Relaxed structures from a DFT study of Br on Se's site in Bi2Se3 (R-3m)

They can include metastable forms and reference structures, such as a clean host or a free molecule. Learned potentials proposed many of the starting structures, and made any amorphous part.

A periodic cell (Bi20BrSe29, charge +1), relaxed in r2SCAN+rVV10:
50
Lattice="-10.3616 3.5894 0 -4.1447 -4.7858 -9.76 -6.217 -5.9823 9.76" pbc="T T T"
Bi -8.263 -2.381 -7.859
Bi -12.363 -2.423 -7.737
Se -14.499 -3.592 -6.259
Se -10.34 -3.586 -6.262
Se -6.225 -3.562 -6.264
Se -12.41 0.023 -6.253
Se -16.557 -4.796 -3.508
Se -12.441 -4.795 -3.46
Se -8.294 -4.795 -3.473
Se -14.519 -1.216 -3.468
Se -10.368 -1.232 -3.511
Se -6.222 -1.209 -3.465
Bi -18.577 -5.95 -2.022
Bi -10.368 1.113 -2.03
Bi -14.488 -5.986 -1.898
Bi -10.354 -5.985 -1.92
Bi -6.227 -5.969 -1.924
Bi -12.45 -2.401 -1.911
Bi -8.281 -2.397 -1.914
Bi -4.136 -2.392 -1.927
Se -16.596 -7.174 0
Se -12.43 -7.197 -0.003
Se -8.297 -7.195 -0.002
Se -14.497 -3.588 0.003
Se -10.358 -3.588 -0.004
Se -6.219 -3.591 -0.003
Se -12.421 0.023 -0.001
Se -8.285 0.018 -0.003
Se -4.126 -0.002 -0.003
Bi -16.576 -4.791 1.921
Bi -12.437 -4.783 1.912
Bi -8.266 -4.784 1.907
Bi -14.491 -1.212 1.918
Bi -10.358 -1.199 1.921
Bi -6.227 -1.195 1.89
Bi -10.351 -8.294 2.028
Bi -2.136 -1.239 2.018
Se -14.494 -5.968 3.462
Se -6.198 -5.963 3.464
Se -10.35 -5.948 3.508
Se -12.42 -2.387 3.47
Se -8.275 -2.383 3.455
Se -4.16 -2.385 3.503
Se -8.304 -7.205 6.245
Se -14.492 -3.616 6.262
Se -10.373 -3.591 6.257
Se -6.218 -3.588 6.256
Bi -8.35 -4.753 7.731
Bi -12.449 -4.806 7.858
Br -16.576 -2.393 9.758

A periodic cell (Bi20BrSe29, charge +1), relaxed in r2SCAN+rVV10:
50
Lattice="-10.3616 3.5894 0 -4.1447 -4.7858 -9.76 -6.217 -5.9823 9.76" pbc="T T T"
Bi -12.425 -2.389 -7.861
Bi -8.291 -2.35 -7.827
Se -14.491 -3.58 -6.299
Se -10.342 -3.569 -6.302
Se -6.209 -3.563 -6.291
Se -12.428 0.015 -6.312
Se -16.606 -4.806 -3.473
Se -12.433 -4.793 -3.484
Se -8.296 -4.819 -3.471
Br -14.502 -1.2 -3.486
Se -10.353 -1.221 -3.462
Se -6.2 -1.183 -3.479
Bi -18.673 -6.017 -1.955
Bi -10.387 -6.009 -1.973
Bi -14.516 -5.981 -1.935
Bi -8.254 -2.385 -1.945
Bi -10.366 1.193 -1.926
Bi -6.341 -6.06 -1.838
Bi -12.312 -2.467 -1.838
Bi -4.144 -2.256 -1.832
Se -16.573 -7.17 -0.012
Se -12.431 -7.174 -0.016
Se -8.262 -7.161 -0.044
Se -14.504 -3.588 -0.007
Se -10.383 -3.584 -0.046
Se -6.216 -3.594 -0.006
Se -12.433 0 -0.002
Se -8.283 -0.003 -0.016
Se -4.146 -0.015 -0.038
Bi -10.393 -8.394 1.937
Bi -16.569 -4.793 1.915
Bi -12.431 -4.786 1.925
Bi -14.494 -1.191 1.92
Bi -10.349 -1.182 1.924
Bi -6.223 -1.201 1.927
Bi -2.055 -1.211 1.923
Bi -8.251 -4.788 1.965
Se -14.504 -5.972 3.485
Se -10.35 -5.967 3.463
Se -6.218 -5.97 3.482
Se -12.422 -2.38 3.466
Se -8.28 -2.381 3.48
Se -4.131 -2.377 3.466
Se -14.529 -3.611 6.247
Se -6.218 -3.612 6.237
Se -8.305 -7.18 6.297
Se -10.369 -3.59 6.266
Bi -12.453 -4.755 7.804
Bi -8.282 -4.759 7.805
Se -6.219 -5.979 9.751

A periodic cell (Bi38BrSe56, charge +1), relaxed in r2SCAN+rVV10:
95
Lattice="-4.1447 9.5717 -9.76 -14.5063 3.5894 0 -4.1447 11.9646 9.76" pbc="T T T"
Se -18.648 13.164 -9.747
Bi -16.598 11.954 -7.833
Bi -12.421 11.967 -7.824
Bi -8.294 11.956 -7.827
Se -4.145 7.176 -6.267
Se -14.508 10.767 -6.253
Se -10.357 10.769 -6.26
Se -6.22 10.775 -6.268
Se -16.571 14.359 -6.26
Se -12.441 14.357 -6.255
Se -8.286 14.354 -6.244
Se -10.366 5.977 -3.49
Se -6.231 5.984 -3.462
Se -16.558 9.574 -3.456
Se -12.435 9.574 -3.501
Se -8.289 9.556 -3.46
Br -4.135 9.578 -3.496
Se -14.489 13.148 -3.455
Se -10.334 13.168 -3.493
Se -6.198 13.182 -3.46
Se -16.582 16.774 -3.456
Se -12.433 16.751 -3.481
Se -8.297 16.768 -3.495
Bi -8.303 4.75 -1.947
Bi -12.43 4.782 -1.926
Bi -4.142 4.792 -1.917
Bi -14.49 8.339 -1.941
Bi -10.394 8.379 -1.946
Bi -12.381 11.976 -1.94
Bi -8.275 11.967 -1.913
Bi -14.495 15.565 -1.911
Bi -10.354 15.561 -1.922
Bi -6.235 15.592 -1.945
Bi -12.426 19.144 -1.923
Bi -16.545 19.186 -1.936
Bi -8.288 19.158 -1.925
Bi -6.338 8.303 -1.812
Bi -16.445 11.9 -1.809
Bi -18.638 15.708 -1.811
Se -10.359 3.596 0.016
Se -6.221 3.596 0.013
Se -2.065 3.594 0.011
Se -12.427 7.181 0.013
Se -8.259 7.196 -0.027
Se -4.142 7.18 0.021
Se -14.524 10.784 -0.027
Se -10.355 10.765 0.011
Se -6.215 10.769 0.022
Se -16.577 14.359 0.02
Se -12.428 14.355 0.007
Se -8.283 14.359 0.007
Se -18.648 17.925 -0.025
Se -10.363 17.948 0.008
Se -14.508 17.951 0.009
Se -20.719 21.542 0.013
Se -16.578 21.543 0.013
Se -12.434 21.541 0.009
Bi -14.522 5.988 1.931
Bi -10.366 13.167 1.932
Bi -8.293 16.746 1.938
Bi -12.428 16.758 1.938
Bi -14.507 20.339 1.942
Bi -10.367 20.339 1.944
Bi -10.396 5.947 1.967
Bi -6.202 5.975 1.968
Bi -12.4 9.55 1.976
Bi -16.589 9.567 1.964
Bi -8.277 9.594 1.958
Bi -4.14 9.572 1.957
Bi -14.503 13.176 1.966
Bi -6.227 13.161 1.966
Bi -16.564 16.746 1.968
Bi -18.65 20.379 1.983
Se -14.501 8.377 3.501
Se -10.366 8.373 3.511
Se -6.221 8.378 3.51
Se -16.574 11.967 3.51
Se -12.428 11.962 3.5
Se -8.291 11.971 3.512
Se -18.649 15.558 3.51
Se -14.5 15.558 3.515
Se -10.362 15.557 3.498
Se -6.217 15.563 3.506
Se -16.58 19.149 3.506
Se -12.434 19.144 3.501
Se -14.5 10.781 6.272
Se -10.343 10.785 6.268
Se -6.216 10.772 6.278
Se -12.432 14.344 6.263
Se -16.576 14.36 6.276
Se -8.285 14.367 6.279
Se -18.647 17.932 6.264
Bi -14.506 13.161 7.833
Bi -10.351 13.173 7.84
Bi -6.218 13.164 7.833

A periodic cell (Bi20BrSe29, charge +1), relaxed in HSE06:
50
Lattice="-10.3616 3.5894 0 -4.1447 -4.7858 -9.76 -6.217 -5.9823 9.76" pbc="T T T"
Bi -12.424 -2.392 -7.865
Bi -8.292 -2.36 -7.832
Se -14.492 -3.583 -6.319
Se -10.344 -3.573 -6.328
Se -6.204 -3.567 -6.317
Se -12.43 0.01 -6.333
Se -12.426 -4.786 -3.459
Br -14.503 -1.193 -3.489
Se -6.199 -1.174 -3.453
Se -16.61 -4.801 -3.448
Se -8.301 -4.814 -3.449
Se -10.348 -1.224 -3.435
Bi -18.674 -6.013 -1.952
Bi -10.39 -6.007 -1.968
Bi -14.519 -5.975 -1.929
Bi -8.251 -2.382 -1.938
Bi -10.372 1.193 -1.92
Bi -6.358 -6.063 -1.826
Bi -12.301 -2.469 -1.823
Bi -4.142 -2.234 -1.822
Se -10.392 -3.577 -0.054
Se -16.574 -7.17 -0.009
Se -12.433 -7.174 -0.012
Se -8.254 -7.16 -0.048
Se -14.504 -3.588 -0.006
Se -6.214 -3.593 -0.004
Se -12.435 0.002 0
Se -8.285 -0.004 -0.014
Se -4.145 -0.027 -0.046
Bi -10.39 -8.399 1.936
Bi -16.569 -4.8 1.909
Bi -12.426 -4.785 1.92
Bi -14.487 -1.194 1.911
Bi -10.353 -1.183 1.922
Bi -6.216 -1.204 1.924
Bi -2.05 -1.217 1.919
Bi -8.249 -4.79 1.965
Se -10.352 -5.975 3.44
Se -12.425 -2.384 3.442
Se -4.127 -2.385 3.439
Se -14.503 -5.987 3.452
Se -6.219 -5.974 3.451
Se -8.279 -2.382 3.454
Se -8.304 -7.168 6.319
Se -14.532 -3.606 6.277
Se -10.369 -3.585 6.291
Se -6.219 -3.61 6.265
Bi -12.455 -4.75 7.81
Bi -8.285 -4.754 7.81
Se -6.218 -5.979 9.75

A periodic cell (Bi20BrSe29, net moment 1 μB), relaxed in HSE06:
50
Lattice="-10.3616 3.5894 0 -4.1447 -4.7858 -9.76 -6.217 -5.9823 9.76" pbc="T T T"
Bi -12.423 -2.394 -7.882
Bi -8.288 -2.364 -7.844
Se -14.494 -3.58 -6.339
Se -10.347 -3.577 -6.346
Se -6.201 -3.571 -6.336
Se -12.426 0.009 -6.349
Br -14.493 -1.201 -3.483
Se -16.607 -4.794 -3.427
Se -12.425 -4.785 -3.439
Se -8.292 -4.813 -3.43
Se -10.342 -1.224 -3.421
Se -6.198 -1.177 -3.436
Bi -10.388 -6.007 -1.958
Bi -18.678 -6.01 -1.941
Bi -14.518 -5.972 -1.918
Bi -8.25 -2.385 -1.926
Bi -10.371 1.194 -1.909
Bi -6.35 -6.055 -1.814
Bi -12.295 -2.469 -1.809
Bi -4.147 -2.243 -1.81
Se -10.385 -3.581 -0.052
Se -4.149 -0.019 -0.05
Se -16.572 -7.17 -0.01
Se -12.431 -7.175 -0.016
Se -8.258 -7.161 -0.049
Se -14.499 -3.582 -0.005
Se -6.216 -3.597 0.004
Se -12.442 -0.003 0.003
Se -8.288 -0.002 -0.016
Bi -10.383 -8.395 1.919
Bi -16.569 -4.802 1.896
Bi -12.427 -4.791 1.908
Bi -14.49 -1.195 1.909
Bi -10.349 -1.181 1.913
Bi -6.218 -1.202 1.912
Bi -2.049 -1.212 1.907
Bi -8.252 -4.79 1.96
Se -14.502 -5.985 3.431
Se -10.356 -5.976 3.428
Se -6.228 -5.978 3.435
Se -12.425 -2.387 3.424
Se -8.285 -2.378 3.439
Se -4.133 -2.375 3.421
Se -8.312 -7.174 6.342
Se -14.537 -3.607 6.294
Se -10.372 -3.58 6.308
Se -6.219 -3.609 6.283
Bi -8.289 -4.752 7.822
Bi -12.457 -4.75 7.819
Se -6.22 -5.979 9.747

A periodic cell (Bi20BrSe29, charge +1), relaxed in DD-RSH-CAM:
50
Lattice="-10.3616 3.5894 0 -4.1447 -4.7858 -9.76 -6.217 -5.9823 9.76" pbc="T T T"
Bi -12.424 -2.392 -7.859
Bi -8.292 -2.361 -7.827
Se -14.492 -3.583 -6.305
Se -10.344 -3.572 -6.312
Se -6.204 -3.565 -6.301
Se -12.429 0.011 -6.318
Se -16.61 -4.8 -3.463
Se -12.427 -4.785 -3.474
Se -8.3 -4.816 -3.464
Br -14.504 -1.194 -3.502
Se -6.197 -1.175 -3.468
Se -10.35 -1.226 -3.449
Bi -18.674 -6.013 -1.957
Bi -10.39 -6.008 -1.974
Bi -14.519 -5.975 -1.934
Bi -8.251 -2.383 -1.944
Bi -10.373 1.193 -1.925
Bi -6.352 -6.06 -1.831
Bi -12.307 -2.466 -1.828
Bi -4.143 -2.24 -1.827
Se -10.391 -3.578 -0.056
Se -16.574 -7.17 -0.009
Se -12.432 -7.174 -0.013
Se -8.255 -7.16 -0.049
Se -14.503 -3.589 -0.005
Se -6.215 -3.593 -0.002
Se -12.434 0.003 0.001
Se -8.285 -0.004 -0.014
Se -4.145 -0.026 -0.048
Bi -10.389 -8.398 1.941
Bi -16.569 -4.799 1.914
Bi -12.426 -4.785 1.926
Bi -14.487 -1.194 1.916
Bi -10.352 -1.183 1.926
Bi -6.215 -1.203 1.929
Bi -2.051 -1.215 1.924
Bi -8.25 -4.79 1.97
Se -14.503 -5.985 3.467
Se -10.352 -5.974 3.457
Se -6.219 -5.973 3.467
Se -12.424 -2.383 3.458
Se -8.278 -2.38 3.469
Se -4.127 -2.384 3.455
Se -6.219 -3.611 6.249
Se -8.306 -7.171 6.304
Se -14.533 -3.607 6.261
Se -10.37 -3.586 6.275
Bi -12.455 -4.751 7.805
Bi -8.285 -4.755 7.805
Se -6.218 -5.979 9.75

A periodic cell (Bi20BrSe29, net moment 1 μB), relaxed in DD-RSH-CAM:
50
Lattice="-10.3616 3.5894 0 -4.1447 -4.7858 -9.76 -6.217 -5.9823 9.76" pbc="T T T"
Bi -12.422 -2.394 -7.876
Bi -8.288 -2.366 -7.838
Se -14.493 -3.58 -6.326
Se -10.347 -3.576 -6.33
Se -6.2 -3.57 -6.321
Se -12.425 0.011 -6.334
Se -12.426 -4.784 -3.453
Br -14.492 -1.202 -3.497
Se -6.196 -1.178 -3.451
Se -16.608 -4.793 -3.442
Se -8.29 -4.815 -3.444
Se -10.343 -1.226 -3.435
Bi -10.387 -6.007 -1.964
Bi -18.678 -6.01 -1.947
Bi -14.518 -5.972 -1.925
Bi -8.249 -2.385 -1.932
Bi -10.372 1.194 -1.915
Bi -6.344 -6.053 -1.82
Bi -12.301 -2.466 -1.815
Bi -4.147 -2.25 -1.815
Se -8.258 -7.161 -0.05
Se -10.385 -3.582 -0.054
Se -4.15 -0.018 -0.052
Se -16.571 -7.17 -0.01
Se -12.43 -7.175 -0.016
Se -14.499 -3.583 -0.004
Se -6.218 -3.597 0.006
Se -12.441 -0.002 0.004
Se -8.288 -0.001 -0.016
Bi -10.382 -8.394 1.925
Bi -16.569 -4.801 1.901
Bi -12.427 -4.791 1.914
Bi -14.49 -1.196 1.915
Bi -10.349 -1.182 1.918
Bi -6.218 -1.202 1.918
Bi -2.05 -1.211 1.913
Bi -8.253 -4.79 1.966
Se -14.502 -5.983 3.446
Se -10.356 -5.975 3.445
Se -12.424 -2.386 3.44
Se -4.133 -2.375 3.436
Se -6.227 -5.977 3.451
Se -8.284 -2.377 3.454
Se -8.314 -7.177 6.327
Se -14.539 -3.608 6.278
Se -10.372 -3.581 6.292
Se -6.22 -3.61 6.267
Bi -12.457 -4.75 7.813
Bi -8.289 -4.753 7.816
Se -6.221 -5.978 9.747
